Computed values

Mg2Pd3Sn3 (P63/mcm), Pb substituting for Mg, 1 in 8
functional: HSEsol
density of states N(E) averaged over approximately EF ± 0.4 eV: 0.284 states/eV per atom

Cu2InAlO4 (C2/m), neutral vacancy on the indium sublattice (V_In), 32-atom supercell, referenced to the pure elements
functional: HSE
remark: doubtful: it includes the strain energy of another functional's geometry
E_f: 5.7 eV

Ba3Bi2S8 (P-3m1)
functional: PET-OMat-S (machine-learned potential)
maximum zone-centre vibrational frequency of the computational cell: 362.1 cm-1

PtCo8 (I4/mmm)
functional: GGA-PBEsol
density: 11.21 g/cm³
mean NN distance: 2.414 Å
cell parameter a: 7.480 Å
unit-cell edge length c: 3.529 Å
avg. distance from Co to its 12 NNs: 2.489 Å

In2SnO5 (Cmcm), substitutional germanium on the indium site (Ge_In), 1 of 8 replaced
functional: PET-MAD-S 1.6 (machine-learned potential)
substitution energy: 0.6 eV

CuHfP2 (P4/nmm)
functional: HSE
density of states N(E) averaged over approximately EF ± 0.4 eV: 0.226 states/eV per atom

LaRhSn2 (001) (Cmcm), film thickness 6.9 Å
functional: GGA-PBEsol
work function: 4.0 eV

Pb2FeBiO6 (010) (C2/m), film thickness 5.7 Å
functional: LDA
remark: not the ground state; doubtful: it includes the strain energy of another functional's geometry
surface energy per unit area: 0.7 J/m^2

Au2ZnAl2 (100) (Pmmn), film thickness 10.7 Å
functional: optB88-vdW
work function: 4.9 eV

ordered Sn0.6Si0.1Ge0.3 (Imm2)
functional: GFN1-xTB (tight binding)
volume per atom: 29 Å³ per atom

Ba2Pt2In (C2/c), (010) surface, 12.4 Å film
functional: HSE
work function: 2.6 eV

ordered Zr0.25Ti0.75Zn2 (P3m1), substitutional cadmium on the zinc site (Cd_Zn) (site 1 of 4), 1 of 24 replaced
functional: r²SCAN
density of states N(E) averaged over approximately EF ± 0.4 eV: 0.441 states/eV per atom
electron spin polarization in an energy window around EF: -7.14 %
cell spin magnetic moment: 16.34 μB
largest local spin magnetic moment μ_spin: 1.413 μB

LaIrRhSb2 (P4/nmm), (100) surface, 6.8 Å film
functional: HSE
density of states N(E) averaged over approximately EF ± 0.2 eV: 0.481 states/eV per atom

SnGeSiO6 (11-20) (P312), film thickness 9.6 Å
functional: r²SCAN
surface energy per unit area: 1.7 J/m^2

orthorhombic Mo2C (110), film thickness 11.1 Å
functional: HSE
computed bandgap: 0.0 eV
observed: bulk Mo2C (Pbcn): band gap 0 eV (a metal, no gap)

TaMo2 (P-3m1), neutral vacancy on the tantalum sublattice (V_Ta), 36-atom supercell
functional: r2SCAN+SOC
density of states N(E) averaged over approximately EF ± 0.4 eV: 0.602 states/eV per atom